Computed values

LDA gives type-A NiSi2 on silicon doped at 3 × 10²⁰ cm⁻³ with cobalt first at the interface and phosphorus occupying 1/3 of the sites in plane 0 an electron barrier of 0.291 eV, a work of separation of 2.62 J/m², a Fermi level's depth in the slab's own bands of 0.00 eV and a log10 of the p-type contact resistivity of -8.98 Ω cm². r2SCAN+rVV10 gives AcPtSn (P63/mmc) a magnetic moment of 0.11 μB/atom. HSE gives copper(I) chloride-IV a calculated least direct gap of 2.18 eV. Experimentally, CuCl (F-43m) has a band gap of 3.4 eV. r²SCAN predicts that BaBeSiO4 (P63) has a density of 4.36 g/cm³, an energy above competing phases of -15 meV/atom and a cohesive energy of 6.31 eV/atom. HSE gives ordered GeTe0.5S1.5 (C2) a calculated band gap of 2.34 eV. r²SCAN predicts that Ba3Nd8HgPd4O20 (I4/m) (remark: 4f moments left out) has a magnetic moment of 0.00 μB/atom. RPBE gives Mg2Hg(013) (Pnma) an adsorption energy of H by RPBE of -0.10 eV, an adsorption energy of CO by RPBE of -0.18 eV and an adsorption energy of H less that of CO by RPBE of 0.08 eV. LDA predicts that a slab of Si(111) (surface site fractions ⅔ H and ⅓ F, lattice strain −1%) (remark: counted from the hydrogen-terminated face) has an added surface stress of -0.0805 N/m. r²SCAN predicts that Cs3Hg2F7 (I4/mmm) has a volume of 21.0 Å³/atom. r²SCAN gives Nb3CuPb(001) (P4/nmm) a surface energy of 0.19 J/m2. HSE06+D3 predicts that InSiS3 (C2/m) has a calculated band gap of 2.42 eV. r2SCAN+rVV10 gives Rb3Cu3As2 (P63mc) a volume of 29.4 Å³/atom.